Computed values

Cd3Mg2S5 (space group R-3m, #166), biaxial ε∥ = +1%, (10-10) plane by r²SCAN -> energy relative to the unstrained cell 1.837 meV/atom, mean in-plane stress, positive in tension 1.500 GPa
HfSiGe2O8 (space group Cmmm) by LDA (remark: doubtful: it includes the strain energy of another functional's geometry) -> energy of formation -2.72 eV per atom
AuLi2As (space group P6_3/mmc, #194) by r²SCAN -> density 7.043 g/cm³, mean distance to the nearest neighbour 2.598 Å, lattice constant a 4.425 Å, lattice constant c 7.946 Å, mean distance from the Au site to its 3 nearest neighbours 2.555 Å
WRb2OCl5 (space group I4mm, #107) by HSEsol -> volume 26.3 Å³ per atom
niobium-three-tin (space group Pm-3n, #223), using the Mo3Sn cell parameters by LDA -> density of states within about 0.2 eV of the Fermi level 1.298 states/eV per atom
SnAgLa (space group P6_3mc, #186) by HSE06 -> lowest optical phonon at the zone centre (negative if imaginary) 66.68 cm⁻¹
NiAuMg2 (space group P4/mmm, #123) by PBEsol -> theoretical band gap 0.00 eV
TiAg4GeS6 (space group P1, #1) by r2SCAN+SOC -> energy of formation -0.56 eV per atom
Ta5MoCN5 (space group P3m1) by SevenNet-0 (machine-learned potential) -> shear modulus (Hill average) 126.4 GPa, Young's modulus (Hill average) 334.4 GPa, elastic constant C11 465.7 GPa, elastic constant C12 208.9 GPa, elastic constant C13 207.8 GPa, elastic constant C33 684.9 GPa
AlInBSb3 (space group Pmn2_1, #31) by r²SCAN -> energy of formation 0.08 eV per atom
CaCuO2 (space group P4/mmm) by r2SCAN+D3(BJ) -> energy of formation -2.03 eV per atom
GaLuTe3 (space group Cmc2_1, #36) by r2SCAN+D3(BJ) -> volume 32.9 Å³ per atom
ZnHgBeS3 (space group Imm2, #44), biaxial ε∥ = +1.5%, (100) plane by ωB97X -> theoretical band gap 7.00 eV
Cd3MgSeTe2S (space group Pm, #6) by evGW@r2SCAN -> theoretical band gap 1.63 eV
NiAs-type scandium monotelluride (space group P6_3/mmc, #194) by MS-B86bl -> density of states within about 0.2 eV of the Fermi level 0.755 states/eV per atom
MgCd3Se3Te (space group P3m1, #156) by PBEsol -> hole mass (harmonic mean over directions) 0.302 m_e, shear modulus (Hill average) 13.87 GPa, Young's modulus (Hill average) 37.91 GPa, elastic constant C11 66.68 GPa, elastic constant C12 39.66 GPa
Zn5Se4Te (space group I-4m2, #119), biaxial ε∥ = +2%, (100) plane by r²SCAN (remark: without LO-TO splitting) -> top optical phonon 229 cm⁻¹
TiHf2Se4Te2 (space group P3m1, #156), applied [11-20]–[0001] shear of +6.75% by r2SCAN+D3(BJ) -> theoretical band gap 0.00 eV
AlB3N4 (space group P-4m2, #115) by PBEsol -> theoretical band gap 3.13 eV
ZrHf2S3Se3 (space group P3m1, #156) by GLLB-SC -> mean electron mass 0.62 electron masses
Fe2LuLaO6 (space group R32, #155) by PBEsol+DMFT -> largest lasting moment of a d shell in the paramagnet 4.643 μB, largest instantaneous moment of a d shell 4.675 μB
Nb2TiCN2 (space group I4mm, #107) by TM -> density of states within about 0.2 eV of the Fermi level 0.386 states/eV per atom
indium orthoarsenate (space group I-4, #82) by SevenNet-0 (machine-learned potential) -> volume 20.1 Å³ per atom
InGaSb2Se2Te4 (space group Pm) by r2SCAN+D3(BJ) -> volume 28.9 Å³ per atom
CdSnSe2 (space group P-4m2, #115) by rVV10+SOC -> volume 33.9 Å³ per atom
Ru2NbTa (space group Imma, #74) by PBEsol -> bulk modulus 263 GPa
Au2ThK2Te4 (space group C2/m, #12) by PBEsol (remark: doubtful) -> static permittivity 15.4
Pb2Cd2AsP2Sb (space group C2, #5) by LDA -> density of states within about 0.2 eV of the Fermi level 0.074 states/eV per atom
Lu2AsBi (space group R-3m, #166) by HISS -> lowest optical phonon at the zone centre (negative if imaginary) 84.83 cm⁻¹
Ta2Zn3O8 (space group Cmce, #64) by r²SCAN (remark: doubtful) -> hole mass (harmonic mean over directions) 2.669 m_e
monoclinic ZrO2 (space group P21/c) by MACE-MPA-0 (machine-learned potential) -> volume 12.3 Å³ per atom [experimental value: volume = 11.73 Å³/atom (298 K, diffraction)]
In2Ir (space group P-62m, #189) by HSE06 -> theoretical band gap 0.00 eV